{"formula": "V3W2Re2Os2Al", "sg": "I4/mmm", "xc": "r²SCAN", "bulk modulus K [GPa]": 299}
{"formula": "RbZn2VMoO8", "sg": "P-1, triclinic", "xc": "HSE", "calculated direct band gap [eV]": 4.62}
{"formula": "Be7Si11C4N14", "sg": "Pmc21, orthorhombic", "xc": "HSE", "E_f [eV atom⁻¹]": -1.05}
{"formula": "MgIn2Ti(BO3)4(1-10)", "sg": "P-1, triclinic", "xc": "r²SCAN", "surface energy γ [J/m²]": 1.00}
{"formula": "Rb2CaHgF6", "sg": "R3", "xc": "r²SCAN", "self-trapping energy for holes [eV]": 1.56, "single-particle level of the hole polaron measured from the VBM [eV]": 3.36}
{"formula": "Ac3AlSe6", "sg": "Cmc21", "xc": "r²SCAN", "high-frequency dielectric constant ε_∞ (r2SCAN)": 5.56}
{"formula": "Pr3Ta3N8", "sg": "P21/c, monoclinic", "xc": "r²SCAN", "E_f [eV atom⁻¹]": -1.50}
{"formula": "Mg2Sn2AsP3", "sg": "C2, monoclinic", "xc": "HSE", "calculated bandgap energy [eV]": 1.92}
{"formula": "AlTiN2", "sg": "R-3m, rhombohedral", "xc": "r²SCAN", "E_f [eV atom⁻¹]": -1.57}
{"formula": "Cu2NiAl(001)", "sg": "Pmma, orthorhombic", "case": "NM calculation", "xc": "r²SCAN", "workfunction [eV]": 4.89}
{"formula": "Ru3BeO", "sg": "P3m1, trigonal", "xc": "r²SCAN", "E_f [eV atom⁻¹]": -1.13}
{"formula": "RbTaN2", "sg": "Pna21, orthorhombic", "xc": "DD-RSH-CAM with spin-orbit coupling", "calculated bandgap energy [eV]": 3.95, "experiment": "RbTaN2 (Pbca): band gap = 2.5 eV (powder, diffuse reflectance)"}
{"formula": "yttrium oxyorthogermanate", "sg": "C2/c, monoclinic", "xc": "r²SCAN", "bulk modulus K [GPa]": 84}
{"formula": "Lu2O2Te", "sg": "Pnma", "xc": "r²SCAN", "calculated density [g/cm³]": 9.12, "decomposition energy (negative if stable) [meV/atom]": -72, "E_coh per atom [eV atom⁻¹]": 6.49}
{"formula": "InSbSe", "sg": "P3m1, trigonal", "xc": "HSE", "calculated direct band gap [eV]": 0.37, "calculated band gap with SOC [eV]": 0.26}
{"formula": "Sr2LaV2O7", "sg": "I4/mmm, tetragonal", "xc": "r²SCAN", "E_f [eV atom⁻¹]": -3.15}